According to DFT-r2SCAN, CaC2-type LaC2 has a volume per atom of 17 Å³/atom. When it is measured, the volume is 16.95 Å³/atom (diffraction).
At the DFT-r2SCAN level, tetragonal Co-Pt compound CoPt4 [#87] shows a volume per atom of 15 Å³/atom.
At the PET-MAD-S 1.6 (machine-learned potential) level, tetragonal Zr-Ir-In compound ZrIrIn5 [#123] (remark: without LO-TO splitting) shows a top zone-centre optical mode of 182 cm-1.
According to DFT (LDA), A15 Ta3Au [Pm-3n] (+1% uniaxial strain along [001], other dimensions held) has a density of states within about 0.2 eV of the Fermi energy of 1.431 states/eV per atom.
According to SCAN, Ta3Nb2 [R-3m] (remark: doubtful: it includes the strain energy of another functional's geometry) has an enthalpy of formation of 0.0 eV atom⁻¹.
At the DFT-HSE06 level, orthorhombic Ti-Mn-Al-Tl compound Ti6Mn3Al2Tl [#65] shows a lowest optical-branch frequency at the BZ center (negative for an imaginary mode) of 99.41 cm-1.
At the HSEsol level, orthorhombic zinc nitride Zn2N [#58] (in the Co2N lattice) shows a theoretical band-gap energy of 0.0 eV.
At the DFT-PBEsol level, tetragonal Mg-V-Pd compound MgVPd2 [#123] shows a C33 of 209.8 GPa, a C44 of 94.25 GPa, an isotropically averaged Drude plasma energy of 4.819 eV, a Drude plasma frequency for light polarized in the basal plane of 4.870 eV, a c-axis unscreened plasma energy of 4.716 eV and a ρ × λ (directional average) of 10.22 10⁻¹⁶ Ω m².
According to TM, AgAl2B6 [P6/mmm] has an enthalpy of formation of 0.2 eV atom⁻¹.
At the DFT-PBEsol level, trigonal magnesium cadmium sulfide MgCd2S3 [#164] (+4.5% (0001) biaxial strain) shows a volume per atom of 20 Å³/atom.
According to DFT-r2SCAN, Ag2Ga2S3Te [C2] (+3% biaxial strain in the (001) plane, other dimensions held) (remark: without LO-TO splitting) has a top zone-centre optical mode of 311 cm-1.
According to vdW-DF2, Zr2PdH2 [I4/mmm] has a volume per atom of 14 Å³/atom.